| Crystal | Symmetry | Case | Method | Remark | Result | experiment |
|---|---|---|---|---|---|---|
| MoRu4 | P-6m2 | +1% biaxial strain parallel to (0001) | PET-OMat-S (machine-learned potential) | - | atomic volume 14.3 Å^3/atom | - |
| ordered Mg0.5Zn0.5O | P3m1 | - | revPBE | - | calculated Eg^dir 1.829 eV | Mg0.5Zn0.5O (alloy, P63mc): band gap = 4.5 eV (film) |
| Zn6Se5Te | R3 | - | PET-OMAD-S (machine-learned potential) | - | E_form -0.61 eV atom⁻¹ | - |
| Al2ZrO5 | Cmcm | strained +3.38% in shear between [100] and [001] | r²SCAN | - | mean nearest-neighbor separation 1.882 Å; minimum first-shell distance around Zr 2.000 Å; longest Zr–neighbour distance in the first coordination sphere 2.278 Å | - |
| ordered In0.25Ga0.75N | Pm | +1% [010] uniaxial strain | PET-OMAD-S (machine-learned potential) | - | energy relative to the unstrained structure 0.876 meV per atom; applied uniaxial stress (σ > 0 for tension) 2.248 GPa | - |
| Ca3In3CdPb | R-3m | - | MACE-MPA-0 (machine-learned potential) | - | E_form -0.25 eV atom⁻¹ | - |
| YHg | Fm-3m | - | DFT-LDA | - | D(E) averaged from about 0.2 eV below to about 0.2 eV above EF 1.275 states/eV per atom; Fermi velocity averaged over the Fermi surface 3.977 10⁵ m/s; energy per atom referenced to the CsCl-type structure 276.7 meV per atom | - |
| InBiC3N6 | R3c | - | MACE-MPA-0 (machine-learned potential) | - | atomic volume 16.0 Å^3/atom | - |
| ordered LiBr0.75Cl0.25 | Pm-3m | strained +1.12% in shear between [001] and [110] | GW (G0W0@PBE) | - | calculated Eg^dir 7.399 eV | - |
| La2Ag4AlGa | R-3m | - | PET-MAD-S 1.6 (machine-learned potential) | without LO-TO splitting | highest optical phonon frequency at Γ 221 1/cm | - |
| K2NaScF6 | P4/mmm | -0.8% biaxial strain parallel to (110) | DFT-LDA | doubtful | me* 4.01 mₑ | - |
| α-iron | - | - | LDA (VWN) | - | net spin moment 2.14 μB/atom | saturation moment per atom = 2.2 μB (bulk) |
| LiNa2CuSe2 | P-6m2 | - | GGA-PBEsol | - | E_form -0.84 eV atom⁻¹ | - |
| Hf3NbN4 | C2/c | - | GGA-PBE | - | D(E) averaged from about 0.4 eV below to about 0.4 eV above EF 0.317 states/eV per atom; relative energy vs. the C2/m ordering with 42% heteroatomic pairs 3.969 meV per atom | - |
| vanadium pentasulfide | I4/mmm | pressure: 1.5 GPa | GGA-PBE | - | mass density 2.187 g cm⁻³; mean nearest-neighbor separation 2.185 Å; closest interatomic contact involving vanadium 2.130 Å | V2S5 (phase not stated) at ambient pressure: density = 3 g/cm³ (specific gravity) |
| molybdenum diselenide | - | 2D sheet, uniaxially strained in-plane by +2.4%, normal to a shortest lattice vector | GGA-PBE | - | energy relative to the unstrained structure 5.452 meV per atom; uniaxial stress (tension positive) 2.320 N/m | - |